Simulation summary

GGA-PBEsol run on hexagonal La2O3 (P-3m1), -1.5% uniaxial strain along [1-100] finished: strain-induced change in total energy = 1.078 meV/atom, uniaxial stress (+ tensile, − compressive) = -1.475 GPa
r²SCAN run on HfS5Se3Sn3 (R3m, No. 160) finished: volume = 25.0 A^3/atom
LDA run on Cl6KMgP (P312, No. 149) finished: calculated minimum direct band gap = 3.130 eV
WC run on BGaP2 (P-4m2, No. 115), (110)-plane biaxial strain: -1.2% finished: strain-induced change in total energy = 3.241 meV/atom, direction-averaged in-plane stress σ_ip (positive for tension) = -2.740 GPa
r²SCAN run on W-Nb compound W3Nb (Pmm2, No. 25) finished: crystal density = 16.07 g cm⁻³, average nearest-neighbor distance ⟨d_NN⟩ = 2.616 angstrom, lattice constant a = 5.104 angstrom, lattice constant b = 5.117 angstrom, unit cell dimension c = 5.098 angstrom, mean first-shell distance at the Nb site = 2.917 angstrom
rSCAN run on sodium cadmium phosphide (NaCdP) (P4/nmm, No. 129) finished: m_e* = 0.09 m_0
r²SCAN run on Li-Hf-Pt-Al compound LiHfPtAl (F-43m, No. 216) finished: crystal density = 10.93 g cm⁻³, average nearest-neighbor distance ⟨d_NN⟩ = 2.719 angstrom, lattice constant a = 6.279 angstrom, mean Al-site bond distance (CN = 8) = 2.719 angstrom
GGA-PBEsol run on baddeleyite-type NNbO (P21/c, No. 14) finished: orientationally averaged electronic relative permittivity ε_r,∞ = 10.67, directionally averaged long-wavelength refractive index = 3.266
optB88-vdW run on platinum telluride (PtTe5) (Cmmm, No. 65), 4.5 GPa finished: calculated energy gap = 0.00 eV
BEEF-vdW run on lanthanum tin lead oxide (La2SnPbO2) (P4mm, No. 99) finished: volume = 24.5 A^3/atom
GAM run on CdHg3STe3 (Amm2, No. 38) (remark: without LO-TO splitting) finished: top zone-centre optical mode = 178 cm⁻¹
HISS+SOC run on Au-Ag-Sn compound AuAg2Sn (I-4m2, No. 119) finished: electronic DOS in a window of about ±0.2 eV centered on the Fermi energy = 0.181 states/eV per atom, mean Fermi speed = 12.49 10⁵ m/s
GGA-PBEsol run on fluorite-type PtSn2, (111)-plane biaxial strain: -1% finished: volume = 22.3 A^3/atom; vs experiment: unstrained PtSn2 (Fm-3m): volume 22.25 Å³/atom (diffraction)
PET-OMat-S (machine-learned potential) run on beryllium cadmium zinc telluride (BeCdZn2Te4) (Cm, No. 8) finished: volume = 29.3 A^3/atom
r²SCAN run on strontium scandium oxide (SrSc2O4) (Fd-3m, No. 227) finished: crystal density = 4.046 g cm⁻³, average nearest-neighbor distance ⟨d_NN⟩ = 2.170 angstrom, lattice constant a = 9.256 angstrom, mean nearest-neighbour (NN) distance of strontium for a coordination number of 4 = 2.326 angstrom; vs experiment: SrSc2O4 (Pnma): density 4.59 g/cm³
r²SCAN run on YSc6GaN8 (Cmmm) finished: volume = 11.6 A^3/atom
AM05 run on magnesium aluminum selenide (MgAl2Se4) (Fd-3m, No. 227) finished: heat of formation = -0.93 eV/atom
GGA-PBEsol run on Ta3Rh5 (Cmmm), +0.8% biaxial strain in the (001) plane finished: wavenumber of the lowest-lying optical phonon at the Brillouin zone centre (negative if imaginary) = 102.2 cm⁻¹
HSE run on rock-salt InN, +0.5% axial strain in the [111] direction finished: lattice constant a = 4.643 angstrom, crystal density = 8.548 g cm⁻³, average nearest-neighbor distance ⟨d_NN⟩ = 2.322 angstrom, minimum first-shell distance around N = 2.322 angstrom, longest N bond length in the first coordination shell = 2.322 angstrom, mean lateral strain ε_lat = -0.102 %; vs experiment: unstrained InN (P63mc): density 6.89 g/cm³ (298 K, Archimedean displacement)
r²SCAN run on Na2Sc2SeTe3 (C2), on the lattice of Na2Ga2SeTe3 finished: wavenumber of the lowest-lying optical phonon at the Brillouin zone centre (negative if imaginary) = 34.82 cm⁻¹, orientationally averaged electronic relative permittivity ε_r,∞ = 5.348, directionally averaged long-wavelength refractive index = 2.312
B3PW91 run on potassium aluminum sulfide (KAlS2) (I-4m2, No. 119) finished: calculated energy gap = 4.11 eV
r²SCAN run on Ca-La-Pd-Pt compound Ca2La4Pd3Pt3 (I4/mmm, No. 139) finished: calculated energy gap = 0.00 eV
PET-OMat-S (machine-learned potential) run on vanadium thallium fluoride (VTl2F4) (I4/mmm, No. 139), (001)-plane biaxial strain: +1.6% finished: strain-induced change in total energy = 2.536 meV/atom, direction-averaged in-plane stress σ_ip (positive for tension) = 1.345 GPa
MS2 run on Li-Y-Pt-Sn compound LiYPtSn (F-43m, No. 216) finished: volume = 18.5 A^3/atom
LMBJ run on Al3AsInP3 (Amm2, No. 38), 2 GPa finished: calculated minimum direct band gap = 1.657 eV
GGA-PBEsol run on hafnium titanium vanadium nitride (Hf2TiVN) (P4/mmm, No. 123) finished: volume = 15.5 A^3/atom
PET-OMat-S (machine-learned potential) run on Mg3TeS2 (Cmc21) finished: heat of formation = -1.23 eV/atom
GGA-PBEsol run on sodium gold sulfide (NaAuS2) (C2/m, No. 12) finished: heat of formation = -0.51 eV/atom
HSE run on zirconium cobalt germanide (Zr3Co4Ge4) (Immm, No. 71) finished: calculated energy gap = 0.00 eV
TM run on strontium zinc silicide (SrZnSi) (P63/mmc, No. 194) finished: calculated energy gap = 0.00 eV
PBEsol on HSE06 bands + SOC run on half-Heusler HfPdSn finished: directionally averaged electron mobility at room temperature = 224.2 cm²/(V s), 300 K hole mobility μ_p, avg. over crystal directions = 114.8 cm²/(V s)
r²SCAN run on Ba2GeO6Sn (P21, No. 4) (remark: without LO-TO splitting) finished: top zone-centre optical mode = 795 cm⁻¹